DFT-LDA run on ordered ZnS0.5Se0.5 (space group R3m), gallium substituting for zinc (Ga_Zn) (next to 3 S and 1 Se), site fraction 1/14 (remark: doubtful: the moment doesn't fit the electron count, so bands are partly filled on this k-mesh) finished: computed widest DOS gap near the Fermi level EF = 1.050 eV, computed E_LUMO − E_HOMO = 0.000 eV
DFT (PBE) run on ordered Hf0.25Zr0.75C (space group Cmmm) finished: formation energy per atom = -0.9 eV/atom
DFT (PBEsol) run on GeSi2 (space group P1), Co substituting for Si (site 2 of 8), 1 in 16 (remark: doubtful: it includes the strain energy of another functional's geometry) finished: substitution energy E_sub = 1.4 eV
PBE0@PBE run on Pb6S3SeTe2(110) (space group P2/m), film 11.5 angstroms in thickness finished: electron affinity χ = 3.7 eV
DFT-LDA run on SbAsI6 (space group R3) (remark: doubtful: it includes the strain energy of another functional's geometry) finished: formation energy per atom = -0.6 eV/atom
PET-OMAD-S (machine-learned potential) run on PbSiGe2(11-20) (space group P3m1), film 6.3 angstroms in thickness finished: surface energy per unit area = 0.7 J m⁻²
DFT (PBE) run on ilmenite-type ZnSnO3 (space group R-3) finished: G_Hill = 34.21 GPa, Hill Young's modulus EH = 95.01 GPa, elastic stiffness coefficient c11 = 264.9 GPa, elastic stiffness coefficient c12 = 130.4 GPa, elastic stiffness coefficient c13 = 81.94 GPa, elastic stiffness coefficient c33 = 194.1 GPa
DFT (PBE) run on Na2LiRh3O6 (space group C2/m) finished: formation energy per atom = -1.2 eV/atom
PBE+D3(BJ) run on InGa2Se2S (space group Cm), freestanding sheet, 1-layer slab finished: formation energy per atom = -0.5 eV/atom
HSE06@PBE run on AlGa2N3(100) (space group Imm2), film 9.5 angstroms in thickness finished: computed energy band gap = 3.2 eV; vs lab value: AlGa2N3 (alloy, P63mc): band gap = 4.09 eV (film, photoluminescence peak)
DFT (PBE) run on tetragonal WSi2 (space group I4/mmm), (110) surface, 9.1 Å film (remark: doubtful: it includes the strain energy of another functional's geometry) finished: surface energy per unit area = 2.2 J m⁻²
HSE06 hybrid DFT run on 4H-CdI2, selenium substituting for iodine (Se_I) (site 1 of 2), site fraction 1/16 finished: computed widest DOS gap near the Fermi level EF = 2.594 eV, computed E_LUMO − E_HOMO = 0.000 eV, largest local magnetic moment (spin contribution) = 0.335 Bohr magnetons; vs lab value: undoped CdI2 (P63mc): band gap = 3.47 eV (an indirect gap, at an unstated temperature, from the absorption edge)
r2SCAN meta-GGA run on Al3Ga3As4Sb2 (space group Cm), (010) surface, 6.3 Å film (remark: doubtful: the gap is so narrow that the bands may be crossed or inverted) finished: computed direct band gap = 0.433 eV
r²SCAN+D3(BJ) run on Te (space group P3121) finished: computed widest DOS gap near the Fermi level EF = 0.462 eV, computed E_LUMO − E_HOMO = 0.462 eV; vs lab value: band gap = 0.33 eV (0 K, direct)
MACE-MPA-0 (machine-learned potential) run on SnSi6C7 (space group R3m) finished: elastic stiffness coefficient c44 = 113.4 GPa
DFT (PBE) run on cotunnite-type CaH2, scandium substituting for calcium (Sc_Ca), site fraction 1/8 (remark: doubtful) finished: cell spin magnetic moment = 0.249 Bohr magnetons, largest local magnetic moment (spin contribution) = 0.061 Bohr magnetons